Calculated properties

According to MACE-MPA-0 (machine-learned potential), a Hg_Al center in Heusler VNi2Al (1 in 8) has a substitution energy E_sub of 2.0 eV.
According to hybrid DFT (HSE06), the (100) surface of PbSbO2I (Cmcm) (8.6 Å film) has a theoretical minimum direct energy gap of 2.212 eV. In the lab, bulk PbSbO2I (alloy, I4/mmm) shows a band gap of 2.48 eV (UV/Vis diffuse reflectance).
At the DFT (PBEsol) level, a tetragonal HfZr3N4(110) slab (P4/mmm) (11.4 Å film) (remark: doubtful) shows a mean density of states in a window of roughly ±0.2 eV centred on E_F of 0.307 states/eV per atom.
According to hybrid DFT (HSE06), MgZr5Zn4 (P4/mmm) (remark: doubtful: it includes the strain energy of another functional's geometry) has a ΔE_f of -0.2 eV atom⁻¹.
According to MACE-MPA-0 (machine-learned potential), hexagonal Hf6MnP2 (P-62m) has a ΔE_f of -0.7 eV atom⁻¹.
At the WC level, tetragonal TiAu2 (I4/mmm) shows a mean density of states in a window of roughly ±0.4 eV centred on E_F of 0.693 states/eV per atom, a spin polarization P close to the Fermi level of 24.52 % and a largest local spin magnetic moment μ_spin of 0.280 μB.
At the hybrid DFT (HSE06) level, a neutral As interstitial in K2Sc2As2O (I4/mmm) (35-atom cell) shows a theoretical largest eigenvalue gap in the neighborhood of the Fermi level of 0.276 eV and a theoretical HOMO-LUMO gap of 0.000 eV.
According to EAM (force field), hexagonal PtPd5 (P-6m2) has a Voigt–Reuss–Hill shear modulus of 54.64 GPa, a Hill-averaged Young's modulus of 150.8 GPa, an elastic stiffness constant C11 of 309.8 GPa, an elastic stiffness constant C12 of 188.6 GPa, an elastic stiffness constant C13 of 144.0 GPa and an elastic stiffness constant C33 of 308.7 GPa.
At the hybrid DFT (HSE06) level, a hexagonal TiZnGa(11-20) slab (P-6m2) (8.4 Å film) shows a work function Φ of 4.6 eV.
At the SevenNet-0+D3(BJ) (machine-learned potential) level, a two-dimensional structure of monoclinic TaWReS6 (Cm) (1 layer) shows a ΔE_f of -0.8 eV atom⁻¹.
According to DFT-LDA, a hexagonal Zr4RuAlC2(11-20) slab (P-6m2) (4.9 Å film) (remark: doubtful: it includes the strain energy of another functional's geometry) has a surface energy σ of 2.4 J/m2.
According to PET-MAD-S 1.6 (machine-learned potential), rhombohedral VB3 (R-3m) has a cell volume per atom of 8 Å³/atom.
According to DFT (PBEsol), a neutral N vacancy (site 2 of 6) in Zr2Ti3NbN6 (Pmm2) (48-atom cell) has a mean density of states in a window of roughly ±0.4 eV centred on E_F of 0.405 states/eV per atom.
At the hybrid DFT (HSE06) level, tetragonal Pd3Al (P4/mbm) shows a mean density of states in a window of roughly ±0.4 eV centred on E_F of 0.387 states/eV per atom.
At the DFT-LDA level, a neutral Ag_Sb center (site 2 of 2) in trigonal silver antimony telluride (P-3m1) (36-atom cell, from the pure elements) (remark: doubtful: it includes the strain energy of another functional's geometry) shows a defect formation energy of 0.1 eV.
At the DFT (r2SCAN) level, tetragonal K2LaReN4 (I-4) shows a cell volume per atom of 20 Å³/atom.
According to hybrid DFT (HSE06), orthorhombic Ir4Cu3Pd (C222) has a mean density of states in a window of roughly ±0.4 eV centred on E_F of 0.564 states/eV per atom, a Voigt–Reuss–Hill shear modulus of 101.9 GPa, a Hill-averaged Young's modulus of 270.7 GPa, a Γ-point frequency of the computational cell's topmost phonon branch of 244.7 cm-1, a mixing enthalpy with respect to I41/amd IrCu and I41/amd IrPd of -24.17 meV per atom and a ν (Hill average) of 0.328.
According to DFT (PBEsol), a neutral Y_i center in rhombohedral RbYIn2Cl6 (R3) (30-atom cell) has a total spin moment per cell of 1 μB and a largest local spin magnetic moment μ_spin of 0.233 μB.
At the DD-r2SCANH level, a N_O center in orthorhombic Sr2OBr2 (Ibam) (1 in 6) (remark: doubtful) shows a theoretical largest eigenvalue gap in the neighborhood of the Fermi level of 4.008 eV.
At the r2SCAN+rVV10 level, a two-dimensional structure of monoclinic CaPb2O2Cl2 (C2/m) (1 layer) shows a CBM depth below vacuum of 2.8 eV.
At the PET-MAD-S 1.6 (machine-learned potential) level, tetragonal PtAu4Cu5 (P4/mmm) shows an elastic stiffness constant C44 of 63.26 GPa, a ν (Hill average) of 0.370, a longitudinal sound velocity v_l (polycrystalline) of 3.608 km/s, a v_t (polycrystal) of 1.637 km/s and an elastic-constant Debye temperature T_D of 225.7 K.
At the hybrid DFT (HSE06) level, Ga2BP3 (P3m1) shows a theoretical bandgap energy of 1.6 eV.
At the HSEsol level, Ge substituting for Al (next to 1 N) in In3Al2N4As (Cm) (1 in 6) shows a mean density of states in a window of roughly ±0.4 eV centred on E_F of 0.056 states/eV per atom.
According to hybrid DFT (HSE06), a neutral Vac_O center (site 1 of 3) in alpha-BaZrP2O8 (C2/m) (36-atom cell, from the pure elements) has a defect formation energy of 4.9 eV.